DFT results

NaAsS2 (R-3m) / PBEsol / modulus of rigidity (Hill average) 34.37 GPa / Hill-averaged Young's modulus 85.06 GPa / stiffness matrix element C11 117.0 GPa / stiffness matrix element C12 27.25 GPa / stiffness matrix element C13 30.20 GPa
CGe4Sn (I-4m2) / PET-OMAD-S (machine-learned potential) (remark: doubtful: the cell is unstable against strain in DFT) / modulus of rigidity (Hill average) 31.54 GPa / Hill-averaged Young's modulus 83.47 GPa / stiffness matrix element C11 118.2 GPa / stiffness matrix element C12 55.96 GPa / stiffness matrix element C13 60.29 GPa / stiffness matrix element C33 118.5 GPa
InMgScZn (Pmmm) / PET-OMat-S (machine-learned potential) / modulus of rigidity (Hill average) 36.16 GPa / Hill-averaged Young's modulus 90.45 GPa / Poisson's ratio (Hill) 0.251 / polycrystalline longitudinal elastic wave velocity vl 4.633 km/s / polycrystalline shear wave velocity 2.672 km/s / θD^el 323.0 K
Ag4Se4Ti (I-42m) / PBEsol / modulus of rigidity (Hill average) 14.12 GPa / Hill-averaged Young's modulus 38.91 GPa / stiffness matrix element C11 79.88 GPa / stiffness matrix element C12 44.91 GPa / stiffness matrix element C13 43.78 GPa
TiRu2CN2 (P-3m1) / PET-OMAD-S (machine-learned potential) / modulus of rigidity (Hill average) 110.8 GPa / Hill-averaged Young's modulus 292.7 GPa / stiffness matrix element C11 499.4 GPa / stiffness matrix element C12 213.7 GPa / stiffness matrix element C13 182.2 GPa / stiffness matrix element C33 346.0 GPa
P2YZr (R-3m) / PET-OMAD-S (machine-learned potential) / modulus of rigidity (Hill average) 66.63 GPa / Hill-averaged Young's modulus 167.8 GPa / stiffness matrix element C11 197.1 GPa / stiffness matrix element C12 60.66 GPa / stiffness matrix element C13 87.23 GPa / stiffness matrix element C33 180.1 GPa
Ca2PI (R-3m) / PBEsol / modulus of rigidity (Hill average) 23.09 GPa / Hill-averaged Young's modulus 57.28 GPa / stiffness matrix element C11 76.11 GPa / stiffness matrix element C12 21.33 GPa / stiffness matrix element C13 20.50 GPa
NaCaP (P4/nmm) / PET-MAD-S 1.6 (machine-learned potential) / modulus of rigidity (Hill average) 29.24 GPa / Hill-averaged Young's modulus 71.33 GPa / stiffness matrix element C11 84.35 GPa / stiffness matrix element C12 15.93 GPa / stiffness matrix element C13 24.55 GPa / stiffness matrix element C33 83.05 GPa
Sb2Te3 (Fdd2) / PBEsol (remark: doubtful: it relaxed to a cell whose proportions differ from the given one's by over 8%) / modulus of rigidity (Hill average) 13.15 GPa / Hill-averaged Young's modulus 33.34 GPa / Poisson's ratio (Hill) 0.268 / polycrystalline longitudinal elastic wave velocity vl 2.524 km/s / polycrystalline shear wave velocity 1.421 km/s / θD^el 148.4 K; vs lab value: Sb2Te3 (R-3m): shear modulus = 18 GPa (polycrystal, 300 K, resonant ultrasound), Young's modulus = 45 GPa (polycrystal, 300 K, resonant ultrasound), longitudinal speed of sound = 2.95 km/s (polycrystal, 300 K, resonant ultrasound), transverse speed of sound = 1.75 km/s (polycrystal, 300 K, resonant ultrasound); Sb2Te3 (phase not stated): Debye temperature = 160 K (80 K)
HfSiW (Pnma) / PET-OMAD-S (machine-learned potential) / modulus of rigidity (Hill average) 118.2 GPa / Hill-averaged Young's modulus 294.3 GPa / Poisson's ratio (Hill) 0.245 / polycrystalline longitudinal elastic wave velocity vl 5.130 km/s / polycrystalline shear wave velocity 2.979 km/s / θD^el 388.7 K
Al2HgSe2 (R-3m) / PET-OMAD-S (machine-learned potential) (remark: doubtful: it relaxed to a cell whose proportions differ from the given one's by over 8%) / modulus of rigidity (Hill average) 10.84 GPa / Hill-averaged Young's modulus 27.72 GPa / stiffness matrix element C11 59.96 GPa / stiffness matrix element C12 18.55 GPa / stiffness matrix element C13 6.69 GPa / stiffness matrix element C33 25.36 GPa
N2ScY2 (Cm) / PET-OMat-S (machine-learned potential) / modulus of rigidity (Hill average) 50.57 GPa / Hill-averaged Young's modulus 129.5 GPa / maximum phonon frequency at Γ (simulation cell) 510.0 cm^-1 / formation energy referenced to the P-3m1 phases of Sc3N2 and Y3N2 50.55 meV per atom / Poisson's ratio (Hill) 0.281 / polycrystalline longitudinal elastic wave velocity vl 5.827 km/s
Sc2InN3 (Immm) / r2SCAN / modulus of rigidity (Hill average) 132.3 GPa / Hill-averaged Young's modulus 325.8 GPa / Poisson's ratio (Hill) 0.231 / polycrystalline longitudinal elastic wave velocity vl 8.116 km/s / polycrystalline shear wave velocity 4.798 km/s
B2PbS2Se2 (C2) / PET-OMAD-S (machine-learned potential) / modulus of rigidity (Hill average) 24.64 GPa / Hill-averaged Young's modulus 62.84 GPa / maximum phonon frequency at Γ (simulation cell) 747.6 cm^-1 / formation energy referenced to the I422 phases of PbB2Se4 and PbB2S4 4.711 meV per atom / Poisson's ratio (Hill) 0.275 / polycrystalline longitudinal elastic wave velocity vl 3.859 km/s
Cd3MgS2Se2 (R3m) / PET-OMAD-S (machine-learned potential) / modulus of rigidity (Hill average) 15.38 GPa / Hill-averaged Young's modulus 42.14 GPa / stiffness matrix element C11 79.93 GPa / stiffness matrix element C12 44.29 GPa / stiffness matrix element C13 38.34 GPa / stiffness matrix element C33 83.72 GPa
AuSbSr2 (Amm2) / PET-OMat-S (machine-learned potential) / modulus of rigidity (Hill average) 17.59 GPa / Hill-averaged Young's modulus 45.20 GPa / ΔE relative to Fm-3m 43.18 meV per atom / Poisson's ratio (Hill) 0.285 / polycrystalline longitudinal elastic wave velocity vl 3.052 km/s / polycrystalline shear wave velocity 1.673 km/s
As6Ga7N (R3m) / PET-OMat-S (machine-learned potential) / modulus of rigidity (Hill average) 28.99 GPa / Hill-averaged Young's modulus 75.32 GPa / stiffness matrix element C11 95.73 GPa / stiffness matrix element C12 55.53 GPa / stiffness matrix element C13 30.34 GPa / stiffness matrix element C33 139.7 GPa
Ag3Te4Ti (P-43m) / MACE-MPA-0 (machine-learned potential) / modulus of rigidity (Hill average) 5.95 GPa / Hill-averaged Young's modulus 14.93 GPa / stiffness matrix element C11 16.23 GPa / stiffness matrix element C12 7.08 GPa / stiffness matrix element C44 7.10 GPa / Poisson's ratio (Hill) 0.254
La2MgO6Zr (C2/m) / MACE-MPA-0 (machine-learned potential) / modulus of rigidity (Hill average) 61.89 GPa / Hill-averaged Young's modulus 159.8 GPa / Poisson's ratio (Hill) 0.291 / polycrystalline longitudinal elastic wave velocity vl 5.935 km/s / polycrystalline shear wave velocity 3.224 km/s / θD^el 448.1 K
AlCuI4 (I-4) / N12 / modulus of rigidity (Hill average) 4.24 GPa / Hill-averaged Young's modulus 9.17 GPa / stiffness matrix element C11 8.19 GPa / stiffness matrix element C12 -2.26 GPa / stiffness matrix element C13 3.73 GPa
B2CuTi2 (P4/mbm) / SevenNet-0 (machine-learned potential) / modulus of rigidity (Hill average) 90.39 GPa / Hill-averaged Young's modulus 234.2 GPa / stiffness matrix element C11 271.9 GPa / stiffness matrix element C12 172.9 GPa / stiffness matrix element C13 144.2 GPa / stiffness matrix element C33 258.1 GPa
HfPtSi (Pnma) / r2SCAN / modulus of rigidity (Hill average) 111.3 GPa / Hill-averaged Young's modulus 283.5 GPa / Poisson's ratio (Hill) 0.273 / polycrystalline longitudinal elastic wave velocity vl 5.061 km/s / polycrystalline shear wave velocity 2.827 km/s / θD^el 372.1 K
Br5ClCsLiTe (P1) / PBEsol / modulus of rigidity (Hill average) 4.45 GPa / Hill-averaged Young's modulus 11.79 GPa / maximum phonon frequency at Γ (simulation cell) 275.4 cm^-1 / formation energy referenced to the P312 phases of CsLiTeCl6 and CsLiTeBr6 -0.493 meV per atom / Poisson's ratio (Hill) 0.326 / polycrystalline longitudinal elastic wave velocity vl 2.210 km/s
F6MgNaRb2 (Fm-3m) / PBEsol / modulus of rigidity (Hill average) 19.41 GPa / Hill-averaged Young's modulus 50.10 GPa / stiffness matrix element C11 75.96 GPa / stiffness matrix element C12 21.72 GPa / stiffness matrix element C44 15.48 GPa / Poisson's ratio (Hill) 0.290